DFT results

1. In2SSe2 (P-3m1, #164), (0001) in-plane biaxial strain of -1%: DFT (LDA) V/N 23.6 Å3/atom
2. Zn2SSe (P-4m2): DFT-PBEsol V/N 20.8 Å3/atom
3. PbCl2 (P42/mnm, #136), lattice fixed to that of PbBr2: DFT-PBEsol mean nearest-neighbour distance 2.963 Å, mean Cl-site bond distance (CN = 3) 2.997 Å
4. BN (P63/mmc), started as NiAs type: rev-vdW-DF2 V/N 5.4 Å3/atom [experiment: BN (F-43m): volume = 5.91 Å³/atom (diffraction)]